Calculated properties

CsCl-type OsTi | hybrid DFT (HSE06) | average volume per atom: 14.5 Å^3/atom; vs lab value: volume = 14.47 Å³/atom (diffraction)
β-FeB [Pnma] | BEEF-vdW | lattice constant a: 5.441 Å | lattice parameter b: 2.948 Å | unit-cell edge length c: 4.035 Å; vs lab value: a = 5.51, b = 2.95, c = 4.06 Å (powder, room-temperature XRD, on the paper's own axes)
alpha-ThC2 [C2/c] | DFT (r2SCAN) | binding energy per atom relative to free atoms: 7.45 eV per atom; vs lab value: cohesive energy = 7.35 eV per atom (monoclinic, atomization energy from thermochemical data at 298 K)
CdSe₄SnTl₂ [I4̄2m] | BEEF-vdW | lattice constant a: 8.343 Å | unit-cell edge length c: 7.071 Å; vs lab value: a = 8.049, c = 6.857 Å (polycrystal, powder X-ray diffraction)
Cu₂Mg [Fd3̄m] | PET-OMat (a learned potential that was trained on PBE), at its own relaxed structure and not DFT's | formation energy per atom: -0.14 eV per atom; vs lab value: formation enthalpy = -35 kJ/mol (by solution calorimetry in liquid aluminium)
half-Heusler TiNiSn [F-43m] | LAK | average volume per atom: 18.0 Å^3/atom; vs lab value: volume = 17.47 Å³/atom (diffraction)
Tl₃AsSe₃ (thallium arsenic selenide) [R3m] | OFR2 | average volume per atom: 28.5 Å^3/atom; vs lab value: volume = 28.50 Å³/atom (diffraction)
HoFeO3 [Pnma] | revPBE | average volume per atom: 11.6 Å^3/atom; vs lab value: volume = 11.22 Å³/atom (diffraction)
chalcopyrite zinc silicon diphosphide [I4̄2d] | DFT (LDA) | C33: 151 GPa | C44: 75.4 GPa | C66: 74.2 GPa
Ba3Gd2P4S16 [Pbcn], on the r2SCAN structure | hybrid DFT (HSE06) | calculated smallest direct gap: 3.44 eV
K₃NaSe₈Sn₃ [P4/nbm] | r²SCAN0 | calculated VBM–CBM gap: 3.40 eV; vs lab value: K3NaSe8Sn3 (tetragonal): band gap = 2.2 eV
B2 caesium chloride | r²SCANh | lattice constant a: 4.136 Å; vs lab value: a = 4.123 Å (CsCl type, 298 K)
AgK₂S₄V [Fddd], structure from r2SCAN with the rVV10 vdW correction | PBE0 | calculated VBM–CBM gap: 3.04 eV
Co₃Nb [P6₃mc] | r²SCAN+D4 | formation energy per atom: -0.03 eV per atom; vs lab value: Co3Nb (phase not stated): formation enthalpy = -14.1 kcal/mol (298 K)
Tl₆SeI₄ (thallium selenide iodide) [P4/mnc] | SCAN | formation energy per atom: -0.61 eV per atom; vs lab value: formation enthalpy = -609.7 kJ/mol (298 K, EMF)
alpha-quartz-type gallium(III) arsenate | rVV10 | C33: 96.5 GPa | C44: 23.4 GPa | C66: 14.8 GPa; vs lab value: C33 = 103.5 GPa (single crystal, Brillouin spectroscopy), C44 = 30.7 GPa (single crystal, Brillouin spectroscopy), C66 = 19.2 GPa (experiment quoted from Cambon et al.)
AgAuTe₄ [P2/c] | AM05 | formation energy per atom: -0.07 eV per atom
Ba3MgNb2O9 [P-3m1] | HSEsol | calculated smallest direct gap: 4.58 eV
tetragonal CsAuI3 perovskite [I4/mmm] | HSEsol | calculated VBM–CBM gap: 1.06 eV; vs lab value: band gap = 1.31 eV (mixed-valence double perovskite, direct)
Co₃V [P6₃/mmc] | PET-OMATPES (a learned potential that was trained on r²SCAN), at its own relaxed structure and not DFT's | formation energy per atom: -0.04 eV per atom
C15 LaPt₂ [Fd3̄m] | HSEsol | lattice constant a: 7.735 Å; vs lab value: a = 7.755 Å (diffraction)
dhcp lanthanum metal [P6₃/mmc] | DFT (PBE) | magnetic moment: 0.00 μB per atom
rocksalt europous oxide | HSE06+D3 | formation energy per atom: -2.94 eV per atom; vs lab value: formation enthalpy = -592 kJ/mol, or -3.068 eV/atom (298 K)
Ba₂O₁₅P₅Rb [Pc], structure from r2SCAN relaxation | G0W0@r²SCAN, plus r²SCAN's shift by spin-orbit coupling | calculated VBM–CBM gap: 8.80 eV
spinel zinc gallium oxide [Fd3̄m] | B3LYP | ε_∞: 3.70; vs lab value: electronic permittivity = 3.78 (single crystal, infrared ellipsometry)
zincblende gallium(III) antimonide [F4̄3m], structure from r2SCAN with the rVV10 vdW correction | G0W0@r²SCAN | calculated VBM–CBM gap: 0.92 eV; vs lab value: band gap = 0.72 eV (sphalerite, at Γ)
rock-salt ThC [Fm-3m] | PET-OMat (a learned potential that was trained on PBE), at its own relaxed structure and not DFT's | formation energy per atom: -0.29 eV per atom; vs lab value: formation enthalpy = -29.6 kcal/mol (298.15 K, combustion calorimetry)
Sr2SnS3F2 [Pnma] | DFT (PBEsol) | average volume per atom: 20.4 Å^3/atom; vs lab value: volume = 20.79 Å³/atom (diffraction)
tetragonal AuCl₃Cs perovskite | LAK | formation energy per atom: -1.38 eV per atom
1T-NiTe2 [P-3m1] | r²SCAN+rVV10 | local spin moment on Ni: 0.00 μB
EuRu₄Sb₁₂ [Im3̄] | r²SCAN+D4 | formation energy per atom: -0.38 eV per atom
AsS₄Tl₃ [Pnma], structure from r2SCAN with the rVV10 vdW correction | HISS | calculated smallest direct gap: 2.48 eV; vs lab value: band gap = 1.8 eV